1. cubic Ba$_{4}$As (Pm$\bar{3}$m, cubic): WC electronic density of states near the Fermi level (within about 0.2 eV) 1.298 states/eV per atom
2. alpha-AgGaO$_{2}$: mTASK computed bandgap 1.54 eV; vs expt.: optical gap = 2.4 eV (powder, optical onset)
3. cubic NbRuNiAl (F$\bar{4}$3m, cubic): PBEsol enthalpy of formation -0.43 eV atom⁻¹
4. rhombohedral Cd$_{4}$ZnSTe$_{4}$ (R3m, rhombohedral), -1.5% biaxial strain in the (11-20) plane: HSE06 (11$\bar{2}$0) out-of-plane strain 1.362 %
5. AuCuZnAl (P4mm): HSE06 electronic density of states near the Fermi level (within about 0.2 eV) 0.196 states/eV per atom, average electron speed at the Fermi level 11.95 10⁵ m/s
6. triclinic SbClBr$_{2}$ (P1, triclinic): PET-MAD-S 1.6+D3(BJ) (machine-learned potential) enthalpy of formation -0.93 eV atom⁻¹
7. monoclinic Sc$_{6}$Sb$_{2}$PS$_{3}$ (C2/m, monoclinic): OFR2 electronic density of states near the Fermi level (within about 0.4 eV) 0.418 states/eV per atom
8. InCuSn (F-43m): HSE06 enthalpy of formation -0.02 eV atom⁻¹
9. rhombohedral ZnSnF$_{6}$ (R$\bar{3}$, rhombohedral), +1.5% biaxial strain in the (0001) plane: PET-OMat-S (machine-learned potential) cell volume per atom 14.9 Å³/atom; vs expt.: unstrained ZnSnF6 (R-3): volume = 13.55 Å³/atom (diffraction)
10. orthorhombic K$_{2}$Li$_{2}$ZrSe$_{4}$ (C222, orthorhombic): PBEsol polycrystalline shear wave velocity 1.457 km s⁻¹, elastic-constant Debye temperature T$_{D}$ 160.5 K
11. tetragonal Sr$_{2}$AlTaO$_{6}$ (I4/m, tetragonal): HSE06 computed direct band gap 5.270 eV, G$_{VRH}$ 117.3 GPa, Young's modulus (Voigt–Reuss–Hill average) 291.2 GPa, elastic tensor component C$_{11}$ 351.8 GPa, elastic tensor component C$_{12}$ 89.12 GPa, elastic tensor component C$_{13}$ 121.3 GPa
12. orthorhombic B$_{3}$AlP$_{3}$As (Amm2, orthorhombic), at 4.5 GPa: OFR2 electronic density of states near the Fermi level (within about 0.2 eV) 0.031 states/eV per atom
13. Y2ZrN3 (P-3m1), at 16 GPa: HSE06 lowest zone-center optical phonon frequency (negative if imaginary) 155.4 1/cm
14. tetragonal HgSnZn$_{2}$Te$_{4}$ (I$\bar{4}$, tetragonal): PBEsol (remark: doubtful: the cell is unstable against strain in DFT) elastic tensor component C$_{11}$ 50.23 GPa, elastic tensor component C$_{12}$ 38.46 GPa, elastic tensor component C$_{13}$ 35.14 GPa, elastic tensor component C$_{33}$ 44.30 GPa, elastic tensor component C$_{44}$ -13.45 GPa
15. GaIn3As2PSb (Cm): HSE06 computed direct band gap 0.381 eV, harmonic mean of the directional hole effective masses 0.081 m_e
16. Sn2OFBr (Cmme), +3.6% shear strain between [010] and [001]: mBEEF computed bandgap 2.24 eV
17. Zr2TiV3O2 (Imm2): PBEsol average nearest-neighbor distance around V (CN = 2) 2.036 Å
18. monoclinic Ba$_{4}$Cd$_{2}$Sb$_{3}$P (Cm, monoclinic): HSE06 computed direct band gap 1.152 eV, harmonic mean of the directional hole effective masses 0.368 m_e
19. orthorhombic Sc$_{2}$PtCuAl$_{4}$ (Amm2, orthorhombic): HSE06 (remark: doubtful: it includes the strain energy of another functional's geometry) enthalpy of formation -0.81 eV atom⁻¹
20. rhombohedral Zr$_{3}$Bi$_{2}$ (R$\bar{3}$m, rhombohedral): PBEsol lowest zone-center optical phonon frequency (negative if imaginary) 47.82 1/cm
21. Rh2In3 (P-3m1): PBEsol lowest zone-center optical phonon frequency (negative if imaginary) 105.2 1/cm, e-ph resistivity at 300 K (I ∥ ab) 13.62 μΩ cm, phonon-induced electrical resistivity in the c direction at 300 K 18.47 μΩ cm, λ 0.420, electronic MFP λ$_{e}$ (T = 300 K) 7.588 nm
22. orthorhombic CdZn$_{3}$TeS$_{3}$ (Amm2, orthorhombic): PET-MAD-S 1.6 (machine-learned potential) enthalpy of formation -0.77 eV atom⁻¹
23. tetragonal HfNbSn (I4mm, tetragonal): PBEsol electronic density of states near the Fermi level (within about 0.2 eV) 0.899 states/eV per atom, average electron speed at the Fermi level 2.575 10⁵ m/s, G$_{VRH}$ 68.43 GPa, Young's modulus (Voigt–Reuss–Hill average) 176.9 GPa, elastic tensor component C$_{11}$ 195.4 GPa, elastic tensor component C$_{12}$ 132.7 GPa
24. P2O3 (Fdd2): r2SCAN computed bandgap 4.37 eV